intermetallic FeIr$_8$ (I4/mmm, no. 139)
functional: r²SCAN
magnetic moment: 0.22 μB per atom

In$_6$AsSb$_5$ (Pmm2, no. 25)
functional: r²SCAN
bulk modulus: 45 GPa

HfFeCu4 (F-43m)
functional: HSE
magnetic moment: 0.29 μB per atom

LiCd$_2$AlTe$_4$ (lithium cadmium aluminum telluride) (I$\bar{4}$2m, no. 121)
functional: PBE0
volume: 32.6 Å³ per atom

intermetallic AuAgNi$_6$In$_4$ (P3m1, no. 156)
functional: MACE-MPA-0 (machine-learned potential)
formation energy: 0.00 eV per atom

Hg$_4$SnS$_4$Te (R3m, no. 160)
functional: r2SCAN+rVV10
remark: doubtful
density of states within about 0.2 eV of the Fermi level: 0.223 states/eV per atom

Cd$_2$GaBiO$_6$ (cadmium gallium bismuth oxide) (R3, no. 146)
functional: GW (G₀W₀@r2SCAN)
calculated band gap: 1.29 eV

ZnS (zinc sulfide) (P3m1, no. 156)
functional: r²SCAN
volume: 19.6 Å³ per atom
experimental value: ZnS (P63mc): volume 19.81 Å³/atom (diffraction)

ScInTa$_2$O$_8$ (scandium indium tantalum oxide) (P2, no. 3)
functional: SevenNet-l3i5 (machine-learned potential)
remark: without LO-TO splitting
highest zone-center phonon: 785 cm⁻¹

ReSSe (P3m1, no. 156)
functional: rev-vdW-DF2
bulk modulus: 41 GPa

intermetallic Fe$_2$Ni$_9$Pb (P4/mmm, no. 123), in the unit cell of Fe$_2$Ni$_9$Ge
functional: r2SCAN+rVV10
magnetic moment: 0.94 μB per atom

PbSnO$_3$ (lead tin oxide) (C2/m, no. 12), -1.5% (001) biaxial strain
functional: revPBE0
calculated smallest direct gap: 3.763 eV
experimental value: unstrained PbSnO3 (Fd-3m): band gap 2.8 eV (powder, UV-vis diffuse reflectance)

MgTi2C (R-3m)
functional: r²SCAN
lattice constant a: 3.090 Å
lattice constant c: 22.28 Å
density: 3.569 g/cm³
mean distance to the nearest neighbour: 2.355 Å

HgPbSeTe (R3m, no. 160)
functional: PET-OMat-S (machine-learned potential)
remark: without LO-TO splitting
highest zone-center phonon: 132 cm⁻¹

intermetallic MnNi$_5$ (P$\bar{6}$2m, no. 189), -0.75% (0001) biaxial strain
functional: HSE
magnetic moment: 1.32 μB per atom

intermetallic Ta$_2$NbGa$_2$ (P4/mbm, no. 127)
functional: SCAN+rVV10
calculated band gap: 0.00 eV

Ca$_3$Al$_3$Ge$_2$NbO$_{14}$ (P321, no. 150), in the unit cell of Ca$_3$Al$_3$Si$_2$NbO$_{14}$
functional: GGA-PBEsol
remark: doubtful
electron effective mass: 2.07 electron masses

SrSn$_2$Se$_3$ (strontium tin selenide) (Immm, no. 71), -2.4% strain applied along the [010] axis
functional: PET-OMAD-S (machine-learned potential)
energy relative to the unstrained cell: 6.647 meV/atom
uniaxial stress, positive in tension: -3.345 GPa

W$_2$VTe$_4$Se$_2$ (P3m1, no. 156)
functional: rVV10
formation energy: -0.17 eV per atom

C$_{12}$H$_4$P$_2$Se$_2$ (P$\bar{1}$, no. 2)
functional: HSE06+D3
calculated smallest direct gap: 1.533 eV

Cs$_2$Ca$_2$AsSb (P4mm, no. 99)
functional: SevenNet-0 (machine-learned potential)
remark: doubtful: it relaxed to a cell whose proportions differ from the given one's by over 8%; without LO-TO splitting
highest zone-center phonon: 168 cm⁻¹

K$_3$SiH$_7$ (P4/mbm, no. 127)
functional: HSE06@PBE
calculated band gap: 4.05 eV

Ge$_7$C (Pmm2, no. 25)
functional: PET-OMat-S (machine-learned potential)
volume: 20.4 Å³ per atom

intermetallic NiCoSn$_4$ (I422, no. 97)
functional: HSE
calculated band gap: 0.00 eV